## MgCd2AsClI2 (Pm), fixed MgZn2AsClI2 cell
DD-r2SCANH+SOC results
calculated smallest direct gap: 2.311 eV

## ilmenite CdSnO3
HSE results
calculated smallest direct gap: 2.871 eV
expt.: band gap = 3.07 eV (ilmenite)

## Ba4Se2BrCl3 (Cm), fixed Sr4Se2BrCl3 cell
HISS results
calculated smallest direct gap: 4.188 eV

## orthorhombic MgSiN2 (Pna21), +2.25% (100) biaxial strain
HSE results
calculated smallest direct gap: 5.657 eV
expt.: MgSiN2 (Pna21): smallest direct gap = 6.35 eV (film, optical transmittance)

## NaBeAs (sodium beryllium arsenide) (P63/mmc)
HSE results
calculated smallest direct gap: 2.122 eV

## PdP2O6 (Pmna), +1.5% axial strain in the [100] direction
r2SCANh results
calculated smallest direct gap: 3.294 eV

## Rb2HgTe (Fm-3m), on the lattice of K2HgTe
LMBJ results
calculated smallest direct gap: 2.943 eV

## GeSn3O8 (Pmmm)
r2SCAN+D3(BJ) results
calculated smallest direct gap: 1.666 eV

## Li3TaSe4 (P-43m), on the lattice of Li3TaS4
DFT-LDA results
calculated smallest direct gap: 2.816 eV

## Cd2SiS4 (I-42m), +2% axial strain in the [100] direction
r2SCANh results
calculated smallest direct gap: 3.628 eV

## SrRu2O6 (strontium ruthenium oxide) (P-31m), -4.5% (0001) biaxial strain
HSE results
calculated smallest direct gap: 0.540 eV
energy relative to the unstrained cell: 45.58 meV/atom
mean in-plane stress, positive in tension: -11.26 GPa
expt.: unstrained SrRu2O6 (P-31m): band gap = 0.4 eV (single crystal, 10 K, Ru L3 RIXS)

## Sn2TiS2Se4 (P-3m1)
r²SCAN results
calculated smallest direct gap: 0.281 eV

## H4NBr phase III, +1.5% axial strain in the [100] direction
rVV10 results
calculated smallest direct gap: 3.945 eV

## GeC (Imm2)
DFT-LDA results
calculated smallest direct gap: 1.856 eV

## SrAl2Si2O8 (P-3), fixed BaAl2Si2O8 cell
r2SCAN+rVV10 results
calculated smallest direct gap: 5.309 eV

## MgTiF6 (magnesium titanium fluoride) (C2/m)
HSE results
calculated smallest direct gap: 6.886 eV

## C2H6Zn (P21/c), pressure: 1 GPa
HSE06+D3 results
calculated smallest direct gap: 5.713 eV

## Li4SrP2 (lithium strontium phosphide) (R-3m)
BEEF-vdW results
calculated smallest direct gap: 1.870 eV

## CdSiN2 (I-42d), at 4 GPa
HSE results
calculated smallest direct gap: 3.793 eV

## HfTiN2O (I4mm), +0.8% (110) biaxial strain
GGA-PBEsol results
calculated smallest direct gap: 1.271 eV

## Cu2SiSe3 (Imm2), at 0.5 GPa
HSE results
remark: doubtful
calculated smallest direct gap: 0.670 eV

## In2Al2NP3 (C2), on the lattice of Ga2Al2NP3
DD-RSH-CAM results
calculated smallest direct gap: 1.369 eV

## Rb3YBr6 (R-3)
r2SCAN+rVV10 results
calculated smallest direct gap: 4.921 eV

## Ga3Al3B2P8 (R3m)
HSE results
calculated smallest direct gap: 1.546 eV
hole mass (harmonic mean over directions): 0.341 m_e